Calculated properties

formula; symmetry; functional; average volume per atom [Å³/atom]; experiment
BiAl3Te6; C2/m; r2SCAN+rVV10; 33.1; -
ScAl3C3; P63/mmc; r²SCAN; 11.6; volume = 11.68 Å³/atom (diffraction)